{"compound": "Sb3GaSe4Te2", "system": "freestanding sheet, in-plane εxx = εyy = +6%", "method": "WC", "remark": "doubtful", "ionisation energy [eV]": 5.10}
{"compound": "LaBiFe2O6", "space_group": "R32, #155", "system": "P = 7.5 GPa", "method": "DFT-PBEsol", "volume change [%]": -4.204}
{"compound": "TaPBr", "space_group": "P-6m2, #187", "method": "DFT (LDA)", "remark": "doubtful", "D(E) averaged from about 0.2 eV below to about 0.2 eV above EF [states/eV per atom]": 0.297}
{"compound": "β-gallium nitride", "system": "P = 4 GPa", "method": "SevenNet-0 (machine-learned potential)", "atomic volume [Å³ per atom]": 11.5, "expt.": "GaN (P63mc) at ambient pressure: volume 11.52 Å³/atom (diffraction)"}
{"compound": "CoCrCl6", "system": "freestanding sheet, uniaxial Δa/a0 = +2%, with a the shortest lattice vector", "method": "DFT (LDA)", "total magnetic moment per atom [μB per atom]": 0.38}
{"compound": "Sb2AlP2As", "space_group": "Cm, #8", "method": "PBE+D3(BJ)", "remark": "doubtful: the gap is so narrow that the bands may be inverted", "hole eff. mass (directional harmonic avg.) [m_0]": 0.396}
{"compound": "Ru2PtNi", "space_group": "Pmmm, #47", "method": "DFT-r2SCAN", "ΔEf [eV per atom]": 0.12}
{"compound": "Zn4S2SeTe", "space_group": "P1, #1", "system": "P1 configuration, 58% heteroatomic pairs", "method": "DFT-PBEsol", "hole eff. mass (directional harmonic avg.) [m_0]": 0.245}
{"compound": "TaRuSi", "space_group": "Ima2, #46", "system": "under biaxial strain of -1% in the (001) plane", "method": "DFT-r2SCAN", "theoretical energy band gap [eV]": 0.00, "expt.": "unstrained TaRuSi (oI36, Ima2): band gap 0 eV (a metal, no gap)"}
{"compound": "L12 NiPd3", "method": "DFT (LDA)", "D(E) averaged from about 0.2 eV below to about 0.2 eV above EF [states/eV per atom]": 1.920, "⟨vF⟩ [10⁵ m/s]": 2.494, "spin polarization P close to the Fermi level [%]": -51.80, "maximum site-projected spin moment [μB]": 0.779}
{"compound": "Nb2CSi", "space_group": "Pmmn, #59", "system": "P = 12 GPa", "method": "DFT-r2SCAN", "lattice parameter a [Å]": 3.072, "unit-cell parameter b [Å]": 4.710, "unit cell dimension c [Å]": 7.439, "mass density [g/cm³]": 6.971, "average distance from each atom to its closest neighbor [Å]": 2.217, "shortest bond length from C to its first coordination sphere [Å]": 2.098}
{"compound": "AuHO", "space_group": "Aem2, #39", "system": "under biaxial strain of -1.6% in the (100) plane", "method": "CHGNet 0.3.0+D3(BJ) (machine-learned potential)", "atomic volume [Å³ per atom]": 12.1}
{"compound": "Rb2ScAgBr6", "space_group": "Fm-3m, #225", "method": "DFT-HSE06", "theoretical energy band gap [eV]": 4.14}
{"compound": "NbWAl6", "space_group": "P4/mmm, #123", "method": "DFT-PBEsol", "remark": "without LO-TO splitting", "highest optical phonon frequency at Γ [cm⁻¹]": 371}
{"compound": "zirconium titanate", "space_group": "C2/m, #12", "system": "under biaxial strain of +0.75% in the (010) plane", "method": "PET-OMat-S (machine-learned potential)", "strain energy Es [meV/atom]": 1.375, "mean biaxial stress (tension positive) [GPa]": 2.136}
{"compound": "CuPt-ordered Ga2AsSb", "space_group": "R3m, #160", "method": "PET-MAD-S 1.6 (machine-learned potential)", "atomic volume [Å³ per atom]": 25.8}
{"compound": "cubic Laves phase MgZn2", "method": "DFT-PBEsol", "K0 [GPa]": 74, "expt.": "MgZn2 (C14, P63/mmc): bulk modulus 59.4 GPa"}
{"compound": "stannite CZTSe", "system": "P = 6 GPa", "method": "PBE0", "theoretical energy band gap [eV]": 1.47, "expt.": "Cu2ZnSnSe4 (I-4) at ambient pressure: band gap 1.0 eV (direct)"}
{"compound": "SrCaTi2O6", "space_group": "Amm2, #38", "method": "DFT-HSE06", "theoretical energy band gap [eV]": 3.60}
{"compound": "IrCo", "space_group": "R-3m, #166", "method": "PET-OMat-S (machine-learned potential)", "remark": "not the ground state", "atomic volume [Å³ per atom]": 12.9}
{"compound": "Ga2AlPAs2", "space_group": "Imm2, #44", "system": "+1.2% uniaxial deformation along [001]", "method": "PET-OMat-S+D3(BJ) (machine-learned potential)", "atomic volume [Å³ per atom]": 22.0}
{"compound": "PrBiTe2Cl2", "space_group": "P4mm, #99", "system": "-0.5% uniaxial deformation along [110]", "method": "PBE+D3", "total magnetic moment per atom [μB per atom]": 0.33}
{"compound": "CsRbPb2I6", "space_group": "P4/mmm, #123", "method": "PET-OMAD-S (machine-learned potential)", "ΔEf [eV per atom]": -1.09}
{"compound": "InGa4AlP6", "space_group": "P3m1", "system": "on the lattice of InGa4AlAs6", "method": "r2SCANh", "theoretical energy band gap [eV]": 1.52}